| Compound | Symmetry | Theory | Result | lab value |
|---|---|---|---|---|
| C16H14IN3O2 | P1 | r2SCAN+rVV10 | pressure coefficient of the band gap dE_g/dP -142 meV/GPa; calculated volume deformation potential of the band gap a_V 1.71 eV; calculated volume deformation potential of the minimum direct band gap 1.89 eV; bulk modulus B 12.0 GPa | - |
| iron vanadium chloride (FeVCl6) | C2/c | r2SCAN+U+rVV10 | pressure coefficient of the band gap dE_g/dP -55.3 meV/GPa; calculated volume deformation potential of the band gap a_V 0.96 eV; calculated volume deformation potential of the minimum direct band gap 0.91 eV; log-log slope of magnetic moment versus volume 0.07; bulk modulus B 17.3 GPa | - |
| cerium magnesium protactinium oxide (CeMgPa2O8) | I-4m2 | r2SCAN meta-GGA | pressure coefficient of the band gap dE_g/dP 26.9 meV/GPa; calculated volume deformation potential of the band gap a_V -5.28 eV; calculated volume deformation potential of the minimum direct band gap -5.28 eV; bulk modulus B 196 GPa | - |
| gallium sulfide (Ga2S3) | Imm2 | r2SCAN meta-GGA | pressure coefficient of the band gap dE_g/dP 59.6 meV/GPa; calculated volume deformation potential of the band gap a_V -2.11 eV; calculated volume deformation potential of the minimum direct band gap -2.00 eV; bulk modulus B 35.4 GPa | Ga2S3 (Cc): bulk modulus = 47 GPa (powder, high-pressure X-ray diffraction) |
| Pb5Ge3O11 | P3 | r2SCAN meta-GGA | pressure coefficient of the band gap dE_g/dP -99.3 meV/GPa; calculated volume deformation potential of the band gap a_V 3.72 eV; calculated volume deformation potential of the minimum direct band gap 3.72 eV; bulk modulus B 37.5 GPa | bulk modulus = 39.44 GPa (trigonal, single crystal, 298 K, Hill average of single-crystal constants, adiabatic, resonance) |
| C15H12ClNO2 | C2 | r2SCAN+rVV10 | pressure coefficient of the band gap dE_g/dP -135 meV/GPa; calculated volume deformation potential of the band gap a_V 1.49 eV; calculated volume deformation potential of the minimum direct band gap 1.19 eV; bulk modulus B 11.0 GPa | - |
| Mg3SnSe4 | I-42m | r2SCAN+rVV10 | pressure coefficient of the band gap dE_g/dP -71.5 meV/GPa; calculated volume deformation potential of the band gap a_V 3.28 eV; calculated volume deformation potential of the minimum direct band gap 1.47 eV; bulk modulus B 45.8 GPa | - |
| K2B4O5(OH)4·H2O | P-1 | r2SCAN meta-GGA | pressure coefficient of the band gap dE_g/dP 120 meV/GPa; calculated volume deformation potential of the band gap a_V -4.00 eV; calculated volume deformation potential of the minimum direct band gap -4.19 eV; bulk modulus B 33.3 GPa | - |
| barium manganese zirconium selenide (Ba2MnZrSe5) | Cmc21 | r2SCAN+rVV10 | pressure coefficient of the band gap dE_g/dP -51.7 meV/GPa; calculated volume deformation potential of the band gap a_V 2.18 eV; calculated volume deformation potential of the minimum direct band gap 1.68 eV; log-log slope of magnetic moment versus volume 0.09; bulk modulus B 42.1 GPa | - |
| Cd4Te3S | Pmn21 | r2SCAN+rVV10 | pressure coefficient of the band gap dE_g/dP 62.0 meV/GPa; calculated volume deformation potential of the band gap a_V -2.90 eV; calculated volume deformation potential of the minimum direct band gap -2.90 eV; bulk modulus B 46.7 GPa | - |
| magnesium zinc manganese oxide (MgZn2Mn3O8) | P1 | r2SCAN+U | pressure coefficient of the band gap dE_g/dP 4.2 meV/GPa; calculated volume deformation potential of the band gap a_V -0.59 eV; log-log slope of magnetic moment versus volume 0.26; bulk modulus B 140 GPa | - |
| GeSi2As3 | C2/m | r2SCAN+rVV10 | pressure coefficient of the band gap dE_g/dP -234 meV/GPa; calculated volume deformation potential of the band gap a_V 5.22 eV; calculated volume deformation potential of the minimum direct band gap 5.04 eV; bulk modulus B 22.3 GPa | - |
| AgGaP2S6 | C2 | r2SCAN+rVV10 | pressure coefficient of the band gap dE_g/dP -19.6 meV/GPa; calculated volume deformation potential of the band gap a_V 0.54 eV; calculated volume deformation potential of the minimum direct band gap -0.50 eV; bulk modulus B 27.5 GPa | - |
| calcium sulfide (CaS) | P63/mmc | r2SCAN meta-GGA | pressure coefficient of the band gap dE_g/dP -27.0 meV/GPa; calculated volume deformation potential of the band gap a_V 1.63 eV; calculated volume deformation potential of the minimum direct band gap 1.48 eV; bulk modulus B 60.3 GPa | CaS (oldhamite, Fm-3m): bulk modulus = 56.7 GPa (XRD under pressure) |
| Mn11Ta4O21 | P-3c1 | r2SCAN+U | pressure coefficient of the band gap dE_g/dP -27.5 meV/GPa; calculated volume deformation potential of the band gap a_V 4.23 eV; log-log slope of magnetic moment versus volume 0.11; bulk modulus B 154 GPa | - |
| titanium manganese rhodium silicide (TiMnRhSi) | F-43m | r2SCAN meta-GGA | pressure coefficient of the band gap dE_g/dP -4.4 meV/GPa; calculated volume deformation potential of the band gap a_V 1.04 eV; calculated volume deformation potential of the minimum direct band gap -1.16 eV; bulk modulus B 240 GPa | - |
| C15H11BrO2S | P-1 | r2SCAN+rVV10 | pressure coefficient of the band gap dE_g/dP -40.2 meV/GPa; calculated volume deformation potential of the band gap a_V 0.46 eV; bulk modulus B 11.4 GPa | - |
| AgScZrSe4 | Imma | r2SCAN+rVV10 | pressure coefficient of the band gap dE_g/dP -38.7 meV/GPa; calculated volume deformation potential of the band gap a_V 2.63 eV; calculated volume deformation potential of the minimum direct band gap 2.63 eV; bulk modulus B 67.8 GPa | - |
| CsGaCl4 | Pnma | r2SCAN+rVV10 | pressure coefficient of the band gap dE_g/dP 13.3 meV/GPa; calculated volume deformation potential of the band gap a_V -0.18 eV; calculated volume deformation potential of the minimum direct band gap -0.27 eV; bulk modulus B 13.3 GPa | - |
| yttrium manganese fluoride (Y2MnF8) | C2/m | r2SCAN+U | pressure coefficient of the band gap dE_g/dP 67.9 meV/GPa; calculated volume deformation potential of the band gap a_V -5.02 eV; calculated volume deformation potential of the minimum direct band gap -5.31 eV; log-log slope of magnetic moment versus volume 0.00; bulk modulus B 74.0 GPa | - |
| C26H20Eu2N4O18 | P-1 | r2SCAN+rVV10 | pressure coefficient of the band gap dE_g/dP 35.3 meV/GPa; calculated volume deformation potential of the band gap a_V -0.70 eV; calculated volume deformation potential of the minimum direct band gap -0.55 eV; log-log slope of magnetic moment versus volume 0.02; bulk modulus B 19.8 GPa | - |
| K2B12H12 | Fm-3 | r2SCAN meta-GGA | pressure coefficient of the band gap dE_g/dP 129 meV/GPa; calculated volume deformation potential of the band gap a_V -1.70 eV; calculated volume deformation potential of the minimum direct band gap -2.55 eV; bulk modulus B 13.2 GPa | - |
| C10H12ClNO2 | P-1 | r2SCAN+rVV10 | pressure coefficient of the band gap dE_g/dP -78.7 meV/GPa; calculated volume deformation potential of the band gap a_V 0.87 eV; calculated volume deformation potential of the minimum direct band gap 0.60 eV; bulk modulus B 11.1 GPa | - |
| CaMgS2 | Cmcm | r2SCAN meta-GGA | pressure coefficient of the band gap dE_g/dP -40.1 meV/GPa; calculated volume deformation potential of the band gap a_V 2.33 eV; calculated volume deformation potential of the minimum direct band gap 2.50 eV; bulk modulus B 58.0 GPa | - |
| cubic Ba2BiTaO6 | Fm-3m | r2SCAN meta-GGA | pressure coefficient of the band gap dE_g/dP -22.7 meV/GPa; calculated volume deformation potential of the band gap a_V 3.20 eV; calculated volume deformation potential of the minimum direct band gap 3.20 eV; bulk modulus B 141 GPa | - |
| CrB6H16 | P-1 | r2SCAN+rVV10 | pressure coefficient of the band gap dE_g/dP -78.3 meV/GPa; calculated volume deformation potential of the band gap a_V 0.87 eV; calculated volume deformation potential of the minimum direct band gap 0.88 eV; log-log slope of magnetic moment versus volume 0.03; bulk modulus B 11.1 GPa | - |
| K5V3F14 | Cccm | r2SCAN+U | pressure coefficient of the band gap dE_g/dP -15.0 meV/GPa; calculated volume deformation potential of the band gap a_V 0.52 eV; calculated volume deformation potential of the minimum direct band gap 0.52 eV; log-log slope of magnetic moment versus volume 0.02; bulk modulus B 34.7 GPa | - |
| cadmium rhodium fluoride (CdRhF6) | R-3 | r2SCAN meta-GGA | pressure coefficient of the band gap dE_g/dP -28.1 meV/GPa; calculated volume deformation potential of the band gap a_V 0.74 eV; calculated volume deformation potential of the minimum direct band gap 0.78 eV; log-log slope of magnetic moment versus volume 0.04; bulk modulus B 26.4 GPa | - |
| lanthanum magnesium vanadium oxide (La2MgVO6) | R-3 | r2SCAN+U | pressure coefficient of the band gap dE_g/dP -2.0 meV/GPa; calculated volume deformation potential of the band gap a_V 0.34 eV; calculated volume deformation potential of the minimum direct band gap -0.01 eV; log-log slope of magnetic moment versus volume 0.27; bulk modulus B 168 GPa | - |
| tialite (Al2TiO5) | - | r2SCAN meta-GGA | pressure coefficient of the band gap dE_g/dP 0.6 meV/GPa; calculated volume deformation potential of the band gap a_V -0.12 eV; calculated volume deformation potential of the minimum direct band gap -0.67 eV; bulk modulus B 200 GPa | - |
| Sr3Mn2O8 | R-3m | r2SCAN+U | pressure coefficient of the band gap dE_g/dP 3.9 meV/GPa; calculated volume deformation potential of the band gap a_V -0.35 eV; calculated volume deformation potential of the minimum direct band gap -0.34 eV; log-log slope of magnetic moment versus volume 0.14; bulk modulus B 89.7 GPa | - |
| EuZnAsF | P4/nmm | r2SCAN meta-GGA | pressure coefficient of the band gap dE_g/dP -1.1 meV/GPa; calculated volume deformation potential of the band gap a_V 0.07 eV; calculated volume deformation potential of the minimum direct band gap -0.07 eV; log-log slope of magnetic moment versus volume 0.04; bulk modulus B 60.8 GPa | - |